Computed values

Calculations on cubic trivanadium silicide (-0.75% strain applied along the [111] axis) with PET-OMAD-S (machine-learned potential) yield a volume per atom of 12 Å^3/atom. Experimentally, unstrained V3Si (Pm-3n) has a volume of 13.15 Å³/atom (diffraction). Calculations on C4OS5 in Pc (at 2 GPa) with r2SCAN+D3(BJ)-ATM+SOC yield a volume per atom of 16 Å^3/atom. Experimentally, C4OS5 (Pc) at ambient pressure has a volume of 18.66 Å³/atom (294 K, diffraction). With N12, we obtain for tetragonal Li10SiP2Se12 in P42mc (-0.5% strain applied along the [100] axis) a calculated VBM–CBM gap of 1.6 eV. Calculations on trigonal Nb3Al2Mo4 in P-3m1 with SCAN yield a calculated VBM–CBM gap of 0.0 eV. With r2SCAN meta-GGA, we obtain for tetragonal WPt4 in I4/m (-1.2% (110) biaxial strain) a volume per atom of 15 Å^3/atom. With HSE06+D3, we obtain for monoclinic C3H3BrN2O3 in P21/m (+1% (100) biaxial strain) a longest O–neighbour distance in the first coordination sphere of 1.440 Å and an out-of-plane strain normal to (100) of -0.960 %. With Stillinger-Weber (force field), we obtain for trigonal Cd3ZnSSe3 in P3m1 (+0.75% strain applied along the [1-100] axis) a volume per atom of 26 Å^3/atom. With rSCAN, we obtain for cubic Ba2MgRhO6 in Fm-3m (remark: not the ground state) a net spin moment of 0.3 μ_B/atom. With DFT (PBEsol), we obtain for NaBrF2 in R-3m (-3.6% biaxial strain in the (0001) plane) (remark: doubtful: two programs disagree under PBEsol) a refractive index at a wavelength of 193 nm of 1.256 and an imaginary refractive index (193 nm) of 2.367. Calculations on tetragonal Nb8Mn in I4/mmm with DFT (PBEsol) yield an elastic modulus C33 of 280.5 GPa, an elastic modulus C44 of 19.92 GPa, a Poisson's ratio νH in the Hill approximation of 0.421, a polycrystalline longitudinal elastic wave velocity vl of 5.139 km/s, an isotropic aggregate VS of 1.896 km/s and a Debye temperature from elastic wave velocities of 250.8 K. Calculations on Co2V2O7 in C2/c with DFT (PBEsol) yield a volume per atom of 13 Å^3/atom. In experiments on Co2V2O7 (P21/c), the volume is 11.71 Å³/atom (diffraction). Calculations on rhombohedral Y5N in R-3m (-0.75% strain applied along the [1-100] axis) with HSE06 hybrid DFT yield a calculated VBM–CBM gap of 0.0 eV.